{"formula": "Sc4SeTeS4", "case": "sheet", "xc": "DFT-PBE", "remark": "doubtful", "ionization energy [eV]": 5.6}
{"formula": "LaAuAl3", "sg": "I4mm", "case": "Si_Al (4-fold site), 1 in 15", "xc": "revPBE", "remark": "doubtful: it includes the strain energy of another functional's geometry", "substitution energy [eV]": 0.3}
{"formula": "TaWMo2P4", "sg": "Cm", "case": "neutral Va_P (next to 3 Mo, 1 Ta and 2 W), 24-atom cell", "xc": "DFT-PBE", "density of states within about 0.4 eV of the Fermi level [states/eV per atom]": 0.537}
{"formula": "Co3PdSi4", "sg": "R3", "case": "neutral Co-on-Pd antisite, 32-atom cell, from the pure elements", "xc": "SevenNet-0 (machine-learned potential)", "formation energy [eV]": -0.5}
{"formula": "CoNiSi4", "sg": "Pmmn", "case": "(100) slab, 7.5 Å film", "xc": "DFT-PBE", "density of states within about 0.2 eV of the Fermi level [states/eV per atom]": 0.409}
{"formula": "CsRbLa2Si8", "sg": "C2", "xc": "PET-OMat-S (machine-learned potential)", "volume [Å³ per atom]": 24}
{"formula": "HgCdSTe", "sg": "R3m", "case": "(11-20) slab, 6.7 Å film", "xc": "DFT-PBE", "calculated band gap [eV]": 1.2}
{"formula": "β-tin(IV) nitride", "sg": "P63/m", "case": "(0001) slab, 3.4 Å film", "xc": "HSEsol", "ionization energy [eV]": 6.9, "experiment": "Sn3N4 (Fd-3m): ionisation energy = 5.9 eV (film)"}
{"formula": "Ga3TeSe2", "sg": "Cm", "case": "ultrathin sheet, 1 layer", "xc": "PBE+D3(BJ)", "ionization energy [eV]": 5.6}
{"formula": "NbWO4", "sg": "Cmmm", "case": "(100) slab, 3.5 Å film", "xc": "DFT-r2SCAN", "surface energy [J/m²]": 1.5}
{"formula": "Cd4S2SeTe", "sg": "Pm", "case": "neutral Te-on-Cd antisite (next to 1 S, 1 Se and 2 Te), 32-atom cell, from the pure elements", "xc": "DFT (LDA)", "remark": "doubtful: it includes the strain energy of another functional's geometry", "formation energy [eV]": 2.6}
{"formula": "niobium(V) oxychloride", "sg": "P-421m", "xc": "DFT-PBEsol", "calculated widest gap near the Fermi level [eV]": 2.784, "calculated gap between filled and empty levels [eV]": 2.784}
{"formula": "SnSi4C5", "sg": "I-4m2", "case": "In substituting for Sn, 1 in 5", "xc": "DFT-PBE", "lattice constant a [Å]": 3.176, "lattice constant c [Å]": 22.88, "mean distance from the doped site to its 4 nearest neighbours [Å]": 2.182, "change in volume per atom [%]": 0.073}
{"formula": "MoRuSi", "sg": "F-43m", "case": "(110) slab, 10.2 Å film", "xc": "DFT-PBEsol", "surface energy [J/m²]": 2.7}
{"formula": "YZrB4", "sg": "Immm", "xc": "SevenNet-0 (machine-learned potential)", "elastic Debye temperature [K]": 673.5}
{"formula": "Sc2TaNbO8", "sg": "P2", "xc": "RPBE", "energy of mixing from ScNbO4 and ScTaO4 in the P2/c structure [meV/atom]": -0.084}
{"formula": "NiCu", "sg": "P-6m2", "xc": "PET-OMat-S (machine-learned potential)", "volume [Å³ per atom]": 11}
{"formula": "zinc telluride", "sg": "F-43m", "case": "(110) slab, 6.6 Å film", "xc": "GLLB-SC", "calculated smallest direct gap [eV]": 2.946, "experiment": "bulk ZnTe (sphalerite, F-43m): band gap = 2.2 eV"}
{"formula": "dicobalt boride", "sg": "I4/mcm", "case": "(101) slab, 6.4 Å film", "xc": "DFT-PBEsol", "surface energy [J/m²]": 3.1}
{"formula": "PdNiSi2", "sg": "Pmm2", "case": "(110) slab, 9.1 Å film", "xc": "MACE-MPA-0 (machine-learned potential)", "surface energy [J/m²]": 0.9}
{"formula": "fcc copper", "case": "(001) slab, 9.1 Å film", "xc": "DFT-r2SCAN", "calculated band gap [eV]": 0.0, "experiment": "bulk Cu (Fm-3m): band gap = 0 eV (a metal, no gap)"}
{"formula": "Hf2ZrS6", "sg": "C2/m", "xc": "PBE+D3(BJ)", "remark": "without LO-TO splitting", "highest zone-center phonon [cm⁻¹]": 329}
{"formula": "TaSnSe4", "sg": "P2/m", "xc": "optB88-vdW", "formation energy [eV per atom]": -0.6}
{"formula": "Pb5S2Se3", "sg": "I4/mmm", "xc": "DFT-PBE", "remark": "doubtful: it includes the strain energy of another functional's geometry", "formation energy [eV per atom]": -0.5}